We ran r²SCAN on HfTi₃P₅ (space group No. 8) and found that its average DOS within approximately ±0.4 eV of the Fermi level is 0.367 states/eV per atom and its energy relative to the composition-weighted average of Ti₄P₅ and Hf₄P₅ in their I4/m forms is 16.76 meV per atom.
When a Hᵢ⁰ center in Ga₅AlSn (space group No. 123) (periodic cell with 28 atoms) is calculated with HSE06, the average DOS within approximately ±0.4 eV of the Fermi level is 0.315 states/eV per atom.
We ran r²SCAN+rVV10 on a Ni_Zn center (next to 4 Au and 4 Rh) in Rh₃AuZn₄ (space group No. 47) (site fraction 1/16) and found that its average DOS within approximately ±0.4 eV of the Fermi level is 0.434 states/eV per atom.
When L12 Mn₃Ge is calculated with r²SCAN, the average DOS within approximately ±0.4 eV of the Fermi level is 0.756 states/eV per atom, the spin polarisation near the Fermi level is -32.96 % and the largest atomic spin magnetic moment is 3.178 μB. Experimentally, it has an ordered moment of 0.87 μB (powder, for Mn, saturation magnetisation per Mn).
When CoPtZn₂ (space group No. 225) is calculated with HISS (remark: doubtful), the average DOS within approximately ±0.4 eV of the Fermi level is 0.296 states/eV per atom.
We ran LDA on Ca₄Ru₄BC₃ (space group No. 107) and found that its average DOS within approximately ±0.4 eV of the Fermi level is 0.545 states/eV per atom.
We ran GAM on CrPd₉Ag₂ (space group No. 123) (remark: not the ground state) and found that its average DOS within approximately ±0.4 eV of the Fermi level is 1.108 states/eV per atom, its spin polarisation near the Fermi level is 24.82 % and its largest atomic spin magnetic moment is 3.210 μB.
When C1b MnPtSn is calculated with TM, the average DOS within approximately ±0.4 eV of the Fermi level is 0.589 states/eV per atom, the spin polarisation near the Fermi level is -16.68 % and the largest atomic spin magnetic moment is 3.785 μB. As measured, it has an ordered moment of 3.52 μB (cubic half-Heusler, for Mn, 2 K, powder neutron diffraction).
When a Hᵢ⁰ center in TaPtTe₅ (space group No. 63) (periodic cell with 42 atoms) is calculated with r²SCAN+D3(BJ), the average DOS within approximately ±0.4 eV of the Fermi level is 0.250 states/eV per atom.
We ran r²SCAN+rVV10 on a Vac_Ti⁰ center (next to 4 Co, 4 Ru and 6 Ti) in Ti₃MoRuCo (space group No. 99) (periodic cell with 24 atoms) and found that its average DOS within approximately ±0.4 eV of the Fermi level is 0.804 states/eV per atom, its spin polarisation near the Fermi level is -0.81 %, its total magnetic moment per cell is 1.921 μB and its largest atomic spin magnetic moment is 1.149 μB.
We ran N12 on Ti₄Ag₃Au₃ (space group No. 65) and found that its average DOS within approximately ±0.4 eV of the Fermi level is 1.187 states/eV per atom, its spin polarisation near the Fermi level is 0.95 % and its largest atomic spin magnetic moment is 0.241 μB.
When an As_Si center (next to 3 Ru, 4 Sc and 2 Ti) in Sc₂TiRu₃Si₃ (space group No. 8) (site fraction 1/9) is calculated with PBEsol (remark: doubtful: it relaxed to a cell whose proportions differ from the given one's by over 8%), the average DOS within approximately ±0.4 eV of the Fermi level is 0.433 states/eV per atom.
We ran r²SCAN+SOC on ordered LaIn₀.₂Al₀.₈ (space group No. 123) and found that its average DOS within approximately ±0.4 eV of the Fermi level is 0.463 states/eV per atom.
When a Vac_Nb⁰ center (site 1 of 2) in Ta₄Nb₂TiC₇ (space group No. 8) (periodic cell with 42 atoms) is calculated with PBEsol, the average DOS within approximately ±0.4 eV of the Fermi level is 0.292 states/eV per atom.
We ran r²SCAN on a Zn_Ge center in Fe₁₃Ge₃ (space group No. 221) (site fraction 1/6) and found that its average DOS within approximately ±0.4 eV of the Fermi level is 0.607 states/eV per atom, its spin polarisation near the Fermi level is -42.85 %, its total magnetic moment per cell is 67.17 μB and its largest atomic spin magnetic moment is 2.857 μB.
We ran r²SCAN on Fe6Ga (space group C2/m) and found that its average DOS within approximately ±0.4 eV of the Fermi level is 0.560 states/eV per atom, its spin polarisation near the Fermi level is -40.14 % and its largest atomic spin magnetic moment is 2.712 μB.
When a P_Cu center (site 2 of 2) in Cu₃AsSe₄ (space group No. 121) (site fraction 1/12) is calculated with HSE06, the average DOS within approximately ±0.4 eV of the Fermi level is 0.284 states/eV per atom.
When a neutral O interstitial in VCr3 (space group P4/mmm) (32-atom cell) is calculated with r²SCAN-L, the average DOS within approximately ±0.4 eV of the Fermi level is 0.668 states/eV per atom.
We ran r²SCAN+SOC on a Ta_Ca center in CaMgLa₂ (space group No. 123) (site fraction 1/8) and found that its average DOS within approximately ±0.4 eV of the Fermi level is 1.182 states/eV per atom.
When WRh₅ (space group No. 38) is calculated with PBEsol, the average DOS within approximately ±0.4 eV of the Fermi level is 1.027 states/eV per atom.
We ran TM on a Pb_Si center (site 1 of 8) in GeSi₈C (space group No. 160) (site fraction 1/32) and found that its average DOS within approximately ±0.4 eV of the Fermi level is 0.103 states/eV per atom.
We ran optB88-vdW on ZrNiCuAl (space group F-43m) and found that its average DOS within approximately ±0.4 eV of the Fermi level is 0.473 states/eV per atom.
We ran HSE06 on a Sn_Ge center (next to 6 Ni and 3 Pd) in PdNiGe (space group No. 157) (site fraction 1/9) and found that its average DOS within approximately ±0.4 eV of the Fermi level is 0.212 states/eV per atom.
We ran LDA on a Bi_Se center (next to 1 Ag and 3 Cr) in Cr₄AgZnSe₈ (space group No. 119) (site fraction 1/16) and found that its average DOS within approximately ±0.4 eV of the Fermi level is 0.356 states/eV per atom, its spin polarisation near the Fermi level is 46.52 %, its total magnetic moment per cell is 23.54 μB and its largest atomic spin magnetic moment is 3.333 μB.